Computed values

| compound | space group | functional | result | experiment |
|---|---|---|---|---|
| lead tantalum telluride PbTa2Te4 | R-3m | r2SCAN+rVV10 | mass density 9.11 g/cm3; energy above the lowest-energy combination of other phases 87 meV/atom; atomisation energy per atom 4.61 eV/atom; electronic DOS g(E_F) 0.72 per eV per atom | - |
| barium rhodium silicide BaRhSi3 | I4mm | r2SCAN, for the best-conducting or the mean polarisation | lowest plasmon energy for the most conductive or the average polarisation 14.64 eV | - |
| K2WO4 | C2/m | DFT-r2SCAN | mass density 4.24 g/cm3; energy above the lowest-energy combination of other phases -105 meV/atom; atomisation energy per atom 5.38 eV/atom | density 4.208 g/cm³ (monoclinic) |
| KNaTeO4 | Pmc21 | DFT-r2SCAN | mass density 4.10 g/cm3; energy above the lowest-energy combination of other phases 45 meV/atom; atomisation energy per atom 3.73 eV/atom | - |
| MoOF4 | P21 | r2SCAN+D4 | mean atomic volume 13.9 Å3/atom | MoOF4 (P21/c): volume 15.25 Å³/atom (diffraction) |
| Na4Al3Si3O12I | P-43n | DFT-r2SCAN | total magnetic moment per atom 0.00 μB/atom | - |
| intermetallic Li2ZnAl | F-43m | DFT-r2SCAN | transport spin polarisation P_t (negative for minority spin) 0.0 % | - |
| intermetallic KCa9 | R-3m | DFT-r2SCAN | mean atomic volume 45.1 Å3/atom | - |